crystal & symmetry & case & functional & remark & result & lab value \\
\hline
HfMo2N3 & P-6m2 & - & PET-MAD-S 1.6 (machine-learned potential) & - & bulk modulus 289 GPa & - \\
NaFeP3O9 & P-6c2 & - & PBE+U & - & lattice constant a 6.600 Å; lattice constant c 9.773 Å & - \\
ordered Zr0.5Ti0.5H & Pm & - & PET-MAD-S 1.6 (machine-learned potential) & - & bulk modulus 104 GPa & - \\
AgTe2Se & I4/mmm & - & LDA & - & mean Fermi velocity 7.917 10⁵ m/s & - \\
1T-SnSSe & - & - & GW (G0W0@PBE) & - & calculated band gap 1.29 eV & SnSSe (alloy, P-3m1): band gap 1.59 eV (nanostructure, diffuse reflectance) \\
Se & Pm-3m & at a pressure of 1 GPa & r2SCAN & - & volume 22.0 Å³ per atom & Se (P21/c) at ambient pressure: volume 29.25 Å³/atom (150 K, diffraction) \\
LiNa2SbI6 & P4/m & - & SevenNet-l3i5+D3(BJ) (machine-learned potential) & - & bulk modulus 19 GPa & - \\
Ga6Al2P7As & P3m1 & - & PET-OMAD-S (machine-learned potential) & - & volume 20.5 Å³ per atom & - \\
eitelite Na2MgC2O6 & - & - & HSE06+D3(BJ)-ATM & - & calculated band gap 6.45 eV & - \\
GeHfO4 & Cmmm & - & PBEsol & - & electron effective mass 0.33 electron masses & - \\
SiGe & Ama2 & +2% uniaxial strain along [010] & GFN1-xTB (tight binding) & - & lowest optical phonon at the zone centre (negative if imaginary) 60.77 cm⁻¹ & - \\
Ta2NbSi6 & C222 & -3% equibiaxial strain in (001) & TPSS & - & density of states within about 0.2 eV of the Fermi level 0.406 states/eV per atom & - \\
Sr2CaRu3O9 & Cmmm & - & SevenNet-0 (machine-learned potential) & without LO-TO splitting & highest zone-center phonon 621 cm⁻¹ & - \\
rocksalt TiN & Fm-3m & -4.5% equibiaxial strain in (001) & LDA & without LO-TO splitting & highest zone-center phonon 703 cm⁻¹ & - \\
MoSeTe & P-3m1 & - & GW (G0W0@PBE) & - & calculated smallest direct gap 1.424 eV & - \\
ZrGeSi2O8 & P3m1 & - & PBE0@PBE & - & calculated smallest direct gap 6.729 eV & - \\